First-principles data

When Ti-site W in rhombohedral ordered Zr0.5Ti0.5C (R-3m) (25% W) is calculated with GGA-PBEsol, the mean density of states in a window of roughly ±0.4 eV centred on EF is 0.261 states/eV per atom.
We ran GGA-PBEsol on a (001) slab of orthorhombic BaBr2 (4.9 Å film) and found that its surface formation energy is 0.14 J/m^2.
We ran PBE+D3(BJ) on Te-site Sb (next to 3 Ti) in trigonal ordered Hf0.5Ti0.5SeTe (P3m1) (1 in 8) and found that its mean density of states in a window of roughly ±0.4 eV centred on EF is 0.394 states/eV per atom.
When Ta-site Nb (site 2 of 4) in trigonal AlTa2TiC2 (P3m1) (8.33% Nb) is calculated with GGA-PBEsol, the mean density of states in a window of roughly ±0.4 eV centred on EF is 0.335 states/eV per atom.
We ran PW91 on the (010) surface of RbAgHfTe3 (P21/m) (4.2 Å film) (remark: doubtful: it includes the strain energy of another functional's geometry) and found that its surface formation energy is 0.23 J/m^2.
When CuTlSe2 (I-42d) is calculated with PET-OMat-S (machine-learned potential), the heat of formation is -0.23 eV/atom. Experiment gives it a formation enthalpy of -98 kJ/mol, or -0.254 eV per atom (at 298 K, by electromotive force measurements).
We ran r²SCAN on neutral antisite Ti on the Ru sublattice in Heusler AlRu2Ti (32-atom cell, from the pure elements) and found that its formation enthalpy is 0.64 eV.
When trigonal ordered Mg0.5Zn0.5S0.5Se0.5 (P3m1) is calculated with GGA-PBE, the heat of formation is -0.99 eV/atom.
We ran HSE06@PBE on a (100) slab of tetragonal GeO2 (20.1 Å film) and found that its computed direct gap Eg,dir is 3.221 eV. As measured, bulk GeO2 (rutile, P42/mnm) has a band gap of 4.68 eV (10 K, optical absorption).
We ran PW91 on a (11-20) slab of rhombohedral ordered CdS0.2Se0.4Te0.4 (R3m) (8.9 Å film) and found that its ionization energy is 5.61 eV.
When a nanosheet of rhombohedral CoSb2Te4 (R-3m) (1 layer) is calculated with optB88-vdW, the workfunction is 4.10 eV.
When a (100) slab of monoclinic Ni2Fe5 (C2/m) (8.2 Å film) is calculated with r²SCAN, the net magnetization is 2.20 μB/atom.
We ran GGA-PBEsol on In-site Zn in CuPt-ordered In0.5Ga0.5Sb (under -1.5% of biaxial strain in the (0001) plane ({111} on the underlying cubic axes), 14.3% Zn) and found that its cell length a is 4.400 Å, its lattice constant c is 22.00 Å, its mean dopant–neighbour distance over the 4 closest atoms is 2.597 Å and its atomic volume change ΔΩ/Ω0 is -0.589 %.
When face-centered cubic Pd is calculated with GGA-PBEsol, the ⟨ρλ⟩ (orientational average) is 4.097 10⁻¹⁶ Ω m², the νH is 0.384, the longitudinal wave speed cL in a polycrystal is 4.776 km s⁻¹, the vt (polycrystal) is 2.075 km s⁻¹ and the θD from the mean sound velocity is 285.4 K. In experiments on it, the Poisson's ratio is 0.39 (296 K, annealed), the longitudinal speed of sound is 4.68 km/s (polycrystal), the transverse speed of sound is 1900 m/s (fcc) and the Debye temperature is 274 K (low-temperature value).
When a (100) slab of orthorhombic SnAg3 (Pmmn) (7.2 Å film) is calculated with revPBE, the mean density of states in a window of roughly ±0.2 eV centred on EF is 0.302 states/eV per atom.
When a (100) slab of orthorhombic CoSc3C4 (Immm) (6.8 Å film) is calculated with LDA, the surface formation energy is 2.52 J/m^2.
We ran GGA-PBEsol on a (11-20) slab of trigonal AlTiN2 (P3m1) (6.3 Å film) and found that its mean nearest-neighbor separation is 1.862 Å, its separation of the film's two opposite outermost atomic planes is 4.736 Å and its shortest nearest-neighbor distance is 1.808 Å.
We ran LDA on Pb-site Ga in rhombohedral SnPbSTe (R3m) (1 in 7) (remark: doubtful: it includes the strain energy of another functional's geometry) and found that its energy of substitution is 0.39 eV.
We ran WC on the (001) surface of rock-salt PbSe (Fm-3m) (9.3 Å film) and found that its conduction band minimum below the vacuum level is 3.74 eV. In experiments on PbSe (Fm-3m), the electron affinity is 4.2 eV.
When a (100) slab of tetragonal NiIr2Si6 (I4/mmm) (3.9 Å film) is calculated with r²SCAN (remark: doubtful: it includes the strain energy of another functional's geometry), the surface formation energy is 1.50 J/m^2.
We ran LDA on a (010) slab of orthorhombic Sc2YN3 (Immm) (6.9 Å film) and found that its conduction band minimum below the vacuum level is 3.31 eV.
When a nanosheet of rhombohedral Sn2TiSe6 (R-3) (1 layer) is calculated with LDA, the workfunction is 6.04 eV.
When a (10-10) slab of hcp Sr (3.6 Å film) is calculated with r²SCAN+D4, the mean density of states in a window of roughly ±0.2 eV centred on EF is 1.540 states/eV per atom.
When InGaAlAs3 (Imm2) is calculated with PET-OMAD-S (machine-learned potential), the heat of formation is -0.30 eV/atom.
We ran GGA-PBEsol on rhombohedral ordered Mg0.5Zn0.5Ga0.5Al1.5O4 (R3m) and found that its electron effective mass is 0.33 mₑ.
When the (0001) surface of Cu3Sn (P63/mmc) (4.2 Å film) is calculated with r²SCAN, the mean density of states in a window of roughly ±0.2 eV centred on EF is 0.501 states/eV per atom.
We ran MACE-MPA-0 (machine-learned potential) on P-site N (next to 2 Al and 2 Ga) in tetragonal ordered In0.25Ga0.5Al0.25P (P-4m2) (1 in 16) and found that its energy of substitution is 0.40 eV.
When tetragonal Ni8PtMn3 (P4/mmm) is calculated with WC, the mean density of states in a window of roughly ±0.4 eV centred on EF is 1.032 states/eV per atom, the spin polarization P close to the Fermi level is 5.72 % and the largest single-site spin moment (m_max) is 3.301 μB.
When rhombohedral Sn2SbBr (R-3m) is calculated with LDA, the mean atomic volume is 29.7 A^3/atom.
When a nanosheet of Ga4In2SeS5 is calculated with HSE06, the computed maximum gap around the Fermi energy is 2.766 eV and the computed energy of the lowest unoccupied state relative to the highest occupied state is 2.766 eV.
When triclinic ordered HfSnTe1.5S0.5Se2 (P1) is calculated with PET-OMat-S (machine-learned potential), the mean atomic volume is 36.8 A^3/atom.
When a nanosheet of ordered Hf0.75Zr0.25Se1.25S0.75 is calculated with PBE0@PBE, the computed band gap is 2.17 eV.